Computed values

| compound | symmetry | system | theory | remark | result | experiment |
|---|---|---|---|---|---|---|
| In2AuNiPd (11-20) surface | P3m1 | slab thickness = 4.4 Å | MACE-MPA-0 (machine-learned potential) | - | surface energy 0.74 J/m^2 | - |
| Hg3AsS4Br | P6_3mc | - | HSE06 hybrid DFT | doubtful: it relaxed to a cell whose proportions differ from the given one's by over 8% | calculated largest spacing between adjacent energy levels near the Fermi level 2.539 eV; calculated HOMO-LUMO gap 2.539 eV | optical gap 2.43 eV (taken as an indirect gap, at room temperature, from a Tauc plot of absorption, on a single crystal) |
| AlIn3As2Sb2 (11-20) surface | P3m1 | slab thickness = 4.4 Å | DFT (PBEsol) | - | surface energy 0.36 J/m^2 | - |
| Fe3Mn | P6_3/mmc | Ru_Fe center, sublattice concentration 1/18 | DFT (PBEsol) | doubtful | unit cell dimension a 4.908 angstrom; c lattice constant 3.903 angstrom; average distance from the dopant site to its 12 nearest neighbors 2.467 angstrom; atomic volume change ΔΩ/Ω0 1.806 % | - |
| Nb2TaHfC4 | R3m | P_C center (next to 3 Hf and 3 Nb), sublattice concentration 1/16 | DFT (PBEsol) | - | ΔE_sub 1.15 eV | - |
| Ni2MoSi2 | P4/mbm | Sb_Si center, sublattice concentration 1/12 | r2SCAN+SOC | - | near-Fermi-level density of states (DOS, window half-width ≈ 0.4 eV) 0.275 states/eV per atom | - |
| Sc2GeTe | R-3m | Sb_Te center, sublattice concentration 1/7 | HISS | - | near-Fermi-level density of states (DOS, window half-width ≈ 0.4 eV) 0.147 states/eV per atom | - |
| Cu3Ni | R-3m | - | r2SCAN meta-GGA | - | near-Fermi-level density of states (DOS, window half-width ≈ 0.4 eV) 0.654 states/eV per atom; Voigt–Reuss–Hill shear modulus 60.60 GPa; Hill-averaged Young's modulus 163.4 GPa; stiffness matrix element C11 287.3 GPa; stiffness matrix element C12 135.6 GPa; stiffness matrix element C13 116.9 GPa | - |
| Mn3B2O6 | Pnnm | S_O center (site 1 of 2), sublattice concentration 1/24 | HSE06 hybrid DFT | not the ground state | ΔE_sub 3.84 eV | - |
| Ni2Co5 | C2/m | - | PET-OMat-S (machine-learned potential) | - | Voigt–Reuss–Hill shear modulus 94.85 GPa; Hill-averaged Young's modulus 240.2 GPa; Poisson's ratio (Hill) 0.266; polycrystalline P-wave velocity 5.738 km/s; aggregate shear-wave velocity VS 3.239 km/s; elastic Debye temperature θD 485.1 K | - |
| ZnPd5 | P-62m | - | DFT-LDA | - | near-Fermi-level density of states (DOS, window half-width ≈ 0.2 eV) 1.432 states/eV per atom | - |
| In2Ga2SSe3 | P1 | neutral Se vacancy (site 4 of 6), 32-atom cell | r2SCAN+D3(BJ) | - | mean radial shift ⟨Δr⟩ of the defect's first neighbours (negative if inward) -0.131 angstrom; maximum host-atom displacement Δr_max 0.424 angstrom | - |
| PdPt8Ca2Sr | C2/m | Pt_Ca× center, 36-atom host supercell | DFT (PBEsol) | - | near-Fermi-level density of states (DOS, window half-width ≈ 0.4 eV) 0.652 states/eV per atom | - |
| BiIrSrBaO6 | P1 | - | HSE06 hybrid DFT | - | net magnetization 0.20 μB per atom | - |
| MgZn2O3 | Cc | (010) surface, 9.6 Å film | HISS | - | calculated Eg (direct) 4.275 eV | MgZn2O3 (alloy, P63mc): band gap 3.99 eV (film, optical transmission) |
| Mn3Cr3Te8 | R-3m | P_Te center (next to 3 Cr and 1 Mn), sublattice concentration 1/16 | r2SCAN meta-GGA | - | near-Fermi-level density of states (DOS, window half-width ≈ 0.4 eV) 0.232 states/eV per atom; degree of spin polarisation around EF 99.15 %; net magnetic moment of the simulation cell (spin only) 45 μ_B; largest single-site spin moment (m_max) 4.381 μ_B | - |
| Ru6TiScB | F-43m | - | DFT (PBEsol) | - | atomic volume 13.6 Å³ per atom | - |
| CdBeSe2 | Pna2_1 | - | PET-OMat-S (machine-learned potential) | - | Voigt–Reuss–Hill shear modulus 27.03 GPa; Hill-averaged Young's modulus 70.09 GPa; Poisson's ratio (Hill) 0.296; polycrystalline P-wave velocity 4.279 km/s; aggregate shear-wave velocity VS 2.301 km/s; elastic Debye temperature θD 270.1 K | - |
| SnTaHf2S8 | P3m1 | La_Hf center (site 2 of 2), sublattice concentration 1/8 | rVV10 | - | near-Fermi-level density of states (DOS, window half-width ≈ 0.4 eV) 0.296 states/eV per atom | - |
| Pt8Rh | I4/mmm | - | HSE06 hybrid DFT | - | atomic volume 15.0 Å³ per atom | - |
| divanadium phosphide (V2P) | Pnma | - | r2SCAN meta-GGA | - | unit cell dimension a 6.133 angstrom; lattice parameter b 3.262 angstrom; c lattice constant 7.522 angstrom | - |
| TaHfB4 | P6/mmm | Sc_Hf center, sublattice concentration 1/4 | BEEF-vdW | - | near-Fermi-level density of states (DOS, window half-width ≈ 0.4 eV) 0.212 states/eV per atom | - |
| RhV2C (11-20) surface | P6_3/mmc | slab thickness = 4.2 Å | r2SCAN meta-GGA | - | mean NN distance 2.086 angstrom; slab thickness between the outermost nuclei 2.922 angstrom; shortest interatomic distance 1.928 angstrom | - |
| ZrCaLi2As4 | P4mm | - | r2SCAN meta-GGA | - | unit cell dimension a 3.797 angstrom; c lattice constant 10.59 angstrom | - |